At the SevenNet-0 (machine-learned potential) level, Ti2RuAl2 in R3m shows a G_VRH of 18.39 GPa, a VRH Young's modulus of 52.58 GPa, an elastic modulus C11 of 142.2 GPa, an elastic modulus C12 of 97.00 GPa, an elastic modulus C13 of 108.0 GPa and an elastic modulus C33 of 263.3 GPa.
According to EAM (force field), hexagonal Pd5Pt in P-62m has an elastic modulus C44 of 40.28 GPa, a Poisson's ratio (Hill) of 0.366, a speed of sound (longitudinal, polycrystalline) of 4.423 km s⁻¹, an aggregate shear-wave velocity VS of 2.031 km s⁻¹ and a Debye temperature from elastic wave velocities of 277.9 K.
According to PET-OMat-S (machine-learned potential), KYbSe2 in P63/mmc has an average volume per atom of 29 Å³/atom. Experimentally, KYbSe2 (R-3m) has a volume of 27.68 Å³/atom (293 K, diffraction).
At the DFT (PBEsol) level, monoclinic ordered Al0.5In0.5Bi2Se4 in P2/m (remark: doubtful: it relaxed to a cell whose proportions differ from the given one's by over 8%) shows a DOS within ~0.4 eV of EF of 0.402 states/eV per atom.